Crystal & Symmetry & System & Theory & Result & expt. \\
\hline
HgB$_{2}$C$_{8}$N$_{8}$ & P$\bar{3}$m1, trigonal & - & r2SCAN+D3(BJ) & a-axis lattice constant 7.821 angstrom; c-axis length 5.896 angstrom & a = 7.817, c = 6.017 Å \\
RbKAuAs & Ama2 & Cd substituting for Au, 1 in 8 & r2SCAN & a-axis lattice constant 6.273 angstrom; lattice constant b 7.844 angstrom; c-axis length 10.23 angstrom; mean distance between the dopant and its 2 nearest neighbours 2.576 angstrom; volume change per atom 0.435 % & - \\
Al$_{4}$AuPdY$_{2}$ & Amm2, orthorhombic & - & r2SCAN & a-axis lattice constant 6.830 angstrom; lattice constant b 4.363 angstrom; c-axis length 10.26 angstrom & - \\
ZnNiIrNb & I$\bar{4}$m2, tetragonal & substitutional lithium impurity at the nickel site, 1 in 8 & r2SCAN & a-axis lattice constant 3.935 angstrom; c-axis length 7.223 angstrom; mean distance between the dopant and its 12 nearest neighbours 2.724 angstrom; volume change per atom 0.504 % & - \\
CsAuH3 & I4/mmm & - & r2SCAN & a-axis lattice constant 6.417 angstrom; c-axis length 9.082 angstrom & - \\
BaLa2O4 & Fd-3m & Rb substituting for Ba, 1 in 4 & r2SCAN & a-axis lattice constant 10.53 angstrom; mean distance between the dopant and its 4 nearest neighbours 2.742 angstrom; volume change per atom 1.084 % & - \\
Ga$_{4}$CoCa & Cmcm, orthorhombic & - & r2SCAN & a-axis lattice constant 4.051 angstrom; lattice constant b 15.57 angstrom; c-axis length 6.509 angstrom & - \\
V$_{3}$Ti$_{2}$C$_{4}$ & C2/m, monoclinic & substitutional tantalum impurity at the vanadium site (6-fold site), 1 in 9 & PBEsol & a-axis lattice constant 9.807 angstrom; lattice constant b 2.958 angstrom; c-axis length 7.255 angstrom; mean distance between the dopant and its 6 nearest neighbours 2.157 angstrom; volume change per atom 2.141 % & - \\
tetragonal strontium hafnate & - & substitutional indium impurity at the strontium site, 1 in 8 & r2SCAN & a-axis lattice constant 5.743 angstrom; c-axis length 8.260 angstrom; mean distance between the dopant and its 8 nearest neighbours 2.764 angstrom; volume change per atom -0.419 % & - \\
Ru$_{3}$V & - & (111) slab, about 9 Å thick & PBEsol & a-axis lattice constant 5.314 angstrom; avg. NN distance r$_{NN}$ 2.499 angstrom; thickness t measured between outermost atomic centres 6.400 angstrom & - \\
L21 AlCo$_{2}$Ta & - & substitutional iron impurity at the aluminum site, 1 in 8 & r2SCAN & a-axis lattice constant 5.924 angstrom; mean distance between the dopant and its 8 nearest neighbours 2.532 angstrom; volume change per atom 0.153 % & - \\
Hf$_{4}$GePN$_{2}$ & P$\bar{6}$m2, hexagonal & - & r2SCAN & a-axis lattice constant 3.319 angstrom; c-axis length 12.50 angstrom; theoretical density 11.78 g cm⁻³; avg. NN distance r$_{NN}$ 2.378 angstrom; closest atom–atom distance 2.262 angstrom & - \\
spinel CdIn2O4 & Fd-3m & Sb substituting for In, 1 in 8 & r2SCAN & a-axis lattice constant 9.255 angstrom; mean distance between the dopant and its 6 nearest neighbours 2.239 angstrom; volume change per atom 1.767 % & - \\
SrTcO3 & C2/m & - & HSE06 & a-axis lattice constant 12.60 angstrom; lattice constant b 5.785 angstrom; c-axis length 4.240 angstrom & - \\
PtMgSi & Pnma, orthorhombic & substitutional antimony impurity at the silicon site, 1 in 16 & r2SCAN & a-axis lattice constant 6.580 angstrom; lattice constant b 4.122 angstrom; c-axis length 7.215 angstrom; mean distance between the dopant and its 4 nearest neighbours 2.722 angstrom; volume change per atom 1.901 % & - \\
ScNi7 & P-6m2 & - & PBEsol & a-axis lattice constant 5.047 angstrom; c-axis length 4.089 angstrom & - \\